Calculated properties

cubic antiperovskite Ca3SnO, +1.5% uniaxial strain along [001]
functional: DFT (PBE)
average volume per atom: 23.0 Å3/atom
measured: unstrained Ca3SnO (Pm-3m): volume = 22.59 Å³/atom (diffraction)